## Al3GaBP5 (Cm), -2% uniaxial strain along [001]
GGA-PBEsol results
calculated smallest direct gap: 0.872 eV

## ZnInGaSe3Te (P1), -2.4% uniaxial strain along [100]
HSE results
volume: 27.7 Å³/atom

## BaLa2Nb2O9 (I4/mmm)
MACE-MPA-0+D3(BJ) (machine-learned potential) results
elastic constant C11: 294.1 GPa
elastic constant C12: 72.37 GPa
elastic constant C13: 78.56 GPa
elastic constant C33: 128.0 GPa
elastic constant C44: -49.98 GPa

## VTi5ZrN7 (R3m)
DFT-LDA results
remark: doubtful: it includes the strain energy of another functional's geometry
formation energy: -2.28 eV/atom

## AgGaO2 (Pna21)
B1WC results
calculated smallest direct gap: 1.654 eV
median energy of the optical transitions: 8.470 eV
experiment: band gap = 2.2 eV (powder)

## Ba6Au3Sb2As (C2/m), Immm order
HSE results
lattice constant a: 10.02 Å
lattice constant b: 17.34 Å
lattice constant c: 5.776 Å
density: 7.023 g/cm³
mean distance to the nearest neighbour: 3.489 Å

## BaSrPt (P4/nmm)
SOGGA results
volume: 32.5 Å³/atom

## Mg4Sc5Ni (P4/mmm)
r²SCAN+rVV10 results
formation energy: -0.13 eV/atom